Crystal  Space group  System  measured  Method  Volume [Å³ per atom]
rock-salt CdSe  -  uniaxial strain ε = +1.2% along [111]  unstrained CdSe (P63mc): volume 28.05 Å³/atom (diffraction)  SCAN  23.1
hcp Ni  P6_3/mmc  -  Ni (Fm-3m): volume 10.94 Å³/atom (293 K, diffraction)  PBEsol  10.4
O3PbSn  Amm2  (010) in-plane biaxial strain of +1.5%  unstrained O3PbSn (Fd-3m): volume 15.39 Å³/atom (diffraction)  LDA  13.6
O2Sc2Te  I4/mmm  -  -  SevenNet-0 (machine-learned potential)  16.6
As2Cd2Sr  P-3m1  -  -  MACE-MPA-0 (machine-learned potential)  26.5
HfO6Ti2  C2  -  -  PET-OMat-S (machine-learned potential)  21.5
tetragonal O2Zr  -  -  volume 11.13 Å³/atom (diffraction)  SevenNet-0 (machine-learned potential)  11.8
zinc-blende GaSb  -  -  -  r2SCAN  28.8
CuIMgP  P4/mmm  -  -  PBE  21.0
Al2N5Sc2Y  R3m  ordered R3m structure with 30% unlike-atom pairs  -  PBEsol  10.6
rutile GeO2  -  (001) in-plane biaxial strain of +3%  unstrained GeO2 (P42/mnm): volume 9.26 Å³/atom (diffraction)  PET-OMAD-S (machine-learned potential)  9.8
NdCoAl4  Pmma  -  -  PBEsol  17.1
K2CdF2Cl2  P4/mmm  -  -  r²SCAN+D3(BJ)  25.1
KAlTe2  I4/mcm  -1% biaxial strain in the (001) plane  -  BLYP+D3  33.2
Mg2S4SeSn3  Imm2  -  -  LDA  21.6
CsCl-type CoSi  -  -  -  CHGNet 0.3.0 (machine-learned potential)  10.4
PbSeSnTe  Cm  -  -  PBE  31.5
CdIn2O6Sn  P-6m2  -  -  PBE+D3(BJ)  14.1
CSi5  I-4m2  uniaxial strain ε = -2% along [001]  -  GFN1-xTB (tight binding)  17.7
WRu2Co  P4/mmm  -  -  PBEsol  13.1
RuIrCo  P3m1  -0.75% biaxial strain in the (0001) plane  -  SevenNet-l3i5 (machine-learned potential)  13.2
Ge4N8SiZr  R3m  -  -  PET-OMAD-S (machine-learned potential)  10.3
Ga2AlSb3  P3m1  -  -  PBEsol  28.8
ordered Ta0.5Nb0.5P  P-6m2  -  -  PBE  16.0
Co3Cu4Pt  P3m1  +2.4% biaxial strain in the (0001) plane  -  EAM (force field)  12.1
ordered Ge0.5Sn0.5O2  F-43m  -  -  PBE+U  25.2
N2NbRu  P-6  -  -  PET-OMat-S (machine-learned potential)  11.2
alpha-Mg  -  (11-20) in-plane biaxial strain of -1.6%  unstrained Mg (P63/mmc): volume 23.24 Å³/atom (diffraction)  PET-OMAD-S (machine-learned potential)  22.0
Al2CuRu  P4/mmm  -  -  SevenNet-0 (machine-learned potential)  13.4
SnSi7C4Ge4  P3m1  -1.6% biaxial strain in the (0001) plane  -  GFN1-xTB (tight binding)  16.6
zinc-blende NSc  F-43m  -  NSc (Fm-3m): volume 11.39 Å³/atom (diffraction)  MS2  14.7
AgLiNa6S4  C2/m  (010) in-plane biaxial strain of +1%  -  PBEsol  23.0